Computed values

Compound & Symmetry & System & Functional & Remark & ΔH$_f$ [eV atom⁻¹] & expt. \\
\hline
orthorhombic Al2 N1 P1 & Pmn2$_1$, #31 & - & MACE-MPA-0 (machine-learned potential) & - & -0.84 & - \\
TaWMoAsP2 & Cm & - & PBE & - & -0.50 & - \\
trigonal Cd3 Mg1 O6 Zn2 & P3m1, #156 & - & PBEsol & - & -1.42 & - \\
monoclinic Ga4 S5 Se2 Te1 Tl4 & Pm, #6 & - & PBEsol & - & -0.54 & - \\
B1 InP & - & - & PBE & - & -0.01 & InP (F-43m): formation enthalpy -70.2 kJ/mol (298 K, tin solution calorimetry) \\
monoclinic Al2 Ga2 O8 Si1 & Cm, #8 & - & LDA & doubtful: it includes the strain energy of another functional's geometry & -2.78 & - \\
rhombohedral Ge1 Mg4 O12 Si1 Ti2 & R3, #146 & - & SevenNet-l3i5+D3(BJ) (machine-learned potential) & - & -2.74 & - \\
hexagonal Ga1 In1 S2 & P$\bar{6}$m2, #187 & - & r2SCAN+D3(BJ) & doubtful: it includes the strain energy of another functional's geometry & -0.77 & - \\
monoclinic In2 N5 Sc2 Y1 & C2/m, #12 & - & PBE & - & -0.95 & - \\
tetragonal Au1 Cl1 & I4$_1$/amd, #141 & - & PBEsol & - & -0.19 & formation enthalpy -35.2 kJ/mol, or -0.182 eV/atom (298 K) \\
CuAl2-type CrSb$_2$ & - & - & r2SCAN & doubtful: it includes the strain energy of another functional's geometry & 0.14 & - \\
α-GeSe & Pnma, #62 & two-dimensional crystal, number of layers: 1 & r2SCAN+rVV10 & doubtful: it includes the strain energy of another functional's geometry & -0.08 & - \\